Calculated properties

compound	symmetry	case	measured	functional	elastic modulus C44 [GPa]	νH	longitudinal wave velocity of the polycrystalline aggregate [km s⁻¹]	polycrystalline transverse sound velocity [km s⁻¹]	elastic Debye temperature θD [K]
θ-CuAl2	I4/mcm	at 6 GPa	CuAl2 (I4/mcm) at ambient pressure: Poisson's ratio 0.34, Debye temperature 402 K (single crystal, from elastic constants, pulse-echo-overlap elastic constants at 4.2 K)	PET-OMAD-S (machine-learned potential)	36.63	0.353	6.263	2.988	417.9
BeK4Sb2	R-3m	-	-	PET-OMat-S (machine-learned potential)	2.09	0.347	2.841	1.376	133.2